Calculated properties

Calculations on chalcopyrite N2NaP (I-42d) with DFT-LDA yield a cell volume per atom of 10.6 Å³ per atom. Experiment gives it a volume of 10.78 Å³/atom (diffraction).

With PW91, we obtain for Ge substituting for Ga in A15 Mo3Ga (Pm-3n) (1 in 8) an electronic DOS in a window of about ±0.4 eV centered on the Fermi energy of 0.459 states/eV per atom.

Calculations on Ge2Pd6Si (P-6) with PET-OMAD-S (machine-learned potential) yield an isotropic shear modulus μ (Hill approximation) of 45.23 GPa, a Hill-averaged Young's modulus of 124.6 GPa, a largest normal-mode wavenumber at the simulation cell's Brillouin-zone center of 322.3 1/cm, a formation energy referenced to the P-62m phases of Pd2Ge and Pd2Si of 8.146 meV/atom, an isotropic Poisson ratio (VRH) of 0.377 and a longitudinal wave velocity of the polycrystalline aggregate of 4.713 km/s.

With GGA-PBEsol, we obtain for the (10-10) surface of HfZrC2 (R-3m) (3.8 Å film) an ionisation energy of 3.64 eV.